{"formula": "W3MoS8", "sg": "P-6m2", "xc": "HSE06+D3(BJ)", "theoretical min. direct gap [eV]": 1.920, "observed": "Mo0.25W0.75S2 (alloy, P63/mmc): optical gap = 1.9 eV (1 layer, reflectance contrast at room temperature)"}
{"formula": "bismuth selenochloride", "sg": "P2₁/m, monoclinic", "xc": "optPBE-vdW", "theoretical min. direct gap [eV]": 1.648}
{"formula": "B5N3As2", "sg": "Cm", "xc": "HSE06 hybrid DFT", "theoretical E_gap [eV]": 0.7}
{"formula": "C₂₂H₁₅Cl₂O₆P", "sg": "P1, triclinic", "xc": "DD-RSH-CAM", "theoretical min. direct gap [eV]": 6.229}